First-principles data

crystal, space group, case, functional, remark, result, experimental value
orthorhombic dinickel silicide, -, -, DFT (PBEsol), -, ΔE_f -0.62 eV/atom, formation enthalpy = -141 kJ/mol (thermochemical value of Oelsen and Samson-Himmelstjerna)
bismuth zinc oxyborate (Bi2ZnB2O7), Pba2, -, PBE+D3, -, static ε_r 20.6, "static permittivity = 36.8 (orthorhombic, single crystal, 298 K, component eps11, constant stress)"
argyrodite (Ag8GeS6), -, at the r2SCAN geometry, HSE06 with spin-orbit coupling, -, calculated band-gap energy 1.53 eV, "band gap = 1.39 eV (single crystal, photocurrent quantum yield spectra)"
AgBr6Cs2Tl, Fm-3m, -, r2SCAN0, -, V/N 34.4 Å³/atom, -
rock-salt TmAs, Fm-3m, -, SCAN, -, lattice parameter a 5.696 Å, a = 5.719 Å (NaCl structure)
pseudobrookite magnesium dititanate, -, -, revPBE+D3, -, V/N 11.4 Å³/atom, volume = 11.37 Å³/atom (diffraction)
MnP-type palladium monogermanide, Pnma, -, "MACE-MPA-0 (a learned potential that was trained on PBE), at its own relaxed structure and not DFT's", -, V/N 16.5 Å³/atom, volume = 15.75 Å³/atom (diffraction)
α-cobalt(II) orthosilicate, -, -, r2SCAN+D3, D3 may have made this false, V/N 10.4 Å³/atom, "volume = 10.51 Å³/atom (55 K, diffraction)"
Li2Mo2O11Se2, Pmn2_1, at the r2SCAN geometry, HSE06 with spin-orbit coupling, -, calculated band-gap energy 3.69 eV, -
YBCO (Ba2YCu3O7), -, -, DFT (PBEsol), -, V/N 12.9 Å³/atom, volume = 13.33 Å³/atom (diffraction)
chromic oxide (Cr2O3), R-3c, -, "r2SCAN+U, harmonic", with Born charges and ε∞ in PBEsol+U, highest vibrational frequency at Γ including longitudinal-transverse optical splitting 704 cm-1, -
Th7Rh3, P63mc, -, HSE06 hybrid DFT, -, V/N 27.3 Å³/atom, volume = 27.40 Å³/atom (diffraction)
Cs2Ge3Se8Zn, P2_12_12_1, -, revPBE, it relaxed far from the starting structure, ΔE_f -0.65 eV/atom, -
La3Ni, Pnma, -, DFT (PBE), -, ΔE_f -0.19 eV/atom, formation enthalpy = -52.1 kJ/mol
hexagonal GaMnPt, P6_3/mmc, -, LAK, -, V/N 15.8 Å³/atom, volume = 15.08 Å³/atom (diffraction)
2-manganese tetraphosphide, -, -, AM05, -, "lattice parameter a 5.048 Å; b lattice parameter 5.761 Å; cell parameter along the c axis 5.799 Å; lattice angle α 107.42 deg; interaxial angle β 115.87 deg; unit cell angle ∠(a, b) 93.90 deg", "a = 5.861, b = 5.104, c = 5.836 Å (diffraction, on the paper's own axes)"
orthorhombic lithium copper vanadate, -, -, revPBE+D3, -, V/N 10.2 Å³/atom, volume = 10.29 Å³/atom (diffraction)
AgTi2, I4/mmm, -, vdW-DF-cx, -, ΔE_f -0.07 eV/atom, "formation enthalpy = -6.901 kJ/mol, or -0.02384 eV/atom (powder, direct synthesis calorimetry)"
NaO4V2, C2/c, -, SCAN, -, magnetic moment 0.43 Bohr magnetons per atom, -
alpha-calcium tetraborate, -, -, B3LYP, -, calculated smallest direct gap 7.64 eV, -
CsS2Sb, P2_1/c, -, LAK, -, lattice parameter a 8.173 Å; b lattice parameter 9.846 Å; cell parameter along the c axis 7.084 Å; interaxial angle β 97.39 deg, "a = 7.715, c = 7.059 Å (structure determination, on the paper's own axes)"
potassium triniobate (KNb3O8), Cmcm, -, r2SCAN+D3, -, V/N 14.9 Å³/atom, volume = 14.91 Å³/atom (diffraction)
holmium orthophosphate (HoPO4), I4_1/amd, -, r2SCAN meta-GGA, -, lattice parameter a 6.863 Å; cell parameter along the c axis 5.996 Å, "a = 6.901, c = 6.031 Å (zircon)"
CdCl2-type nickel dichloride, -, -, PBE+D3, "D3 may have made this false; of the electrons alone, at long wavelengths", refractive index 2.29; birefringence Δn 0.430, -